Formula  Space group  observed  Theory  Remark  Volume per atom [Å^3/atom]
orthorhombic CsSnI3  Pnma  volume = 43.59 Å³/atom (300 K, diffraction)  rev-vdW-DF2  it relaxed far from the starting structure  45.8
monoclinic Ga4SnS7  Pc  volume = 22.91 Å³/atom (293 K, diffraction)  revPBE+D3  D3 may have made this false  22.5
monoclinic CsBa2SnS4Cl  P21/c  volume = 30.44 Å³/atom (153 K, diffraction)  r²SCAN+D3  -  30.8
wulfenite (PbMoO4)  I41/a  volume = 14.88 Å³/atom (diffraction)  rVV10  -  15.4
orthorhombic LaAl  Cmcm  -  PBE+D3  -  25.4
monoclinic NiP2  C2/c  volume = 14.50 Å³/atom (diffraction)  B3LYP  -  15.6
lorandite (TlAsS2)  -  volume = 25.73 Å³/atom (diffraction)  LDA  -  23.4
aragonite-type PbCO3  -  volume = 13.54 Å³/atom (diffraction)  PET-OMat (a learned potential that was trained on PBE), at its own relaxed structure and not DFT's  -  14.0
LiNiPO4  Pnma  volume = 9.81 Å³/atom (diffraction)  PBE0  -  9.8
Pb2V2O5(SeO3)2  P-1  volume = 14.04 Å³/atom (293 K, diffraction)  PBE  -  14.9
CdSb  Pbca  volume = 28.46 Å³/atom (diffraction)  LDA  -  27.4
kesterite Cu2ZnGeS4  I-4  -  r²SCANh  -  18.5
hexagonal PtPb  P63/mmc  volume = 21.49 Å³/atom (diffraction)  BLYP  -  25.1
rhombohedral CrBr3  R-3  volume = 25.74 Å³/atom (diffraction)  vdW-DF-cx  -  26.2
orthorhombic BaEr2ZnO5  Pnma  volume = 13.72 Å³/atom (diffraction)  HSE06+D3  -  13.1
monoclinic MnPS3  C2/m  -  revPBE  it relaxed far from the starting structure  29.4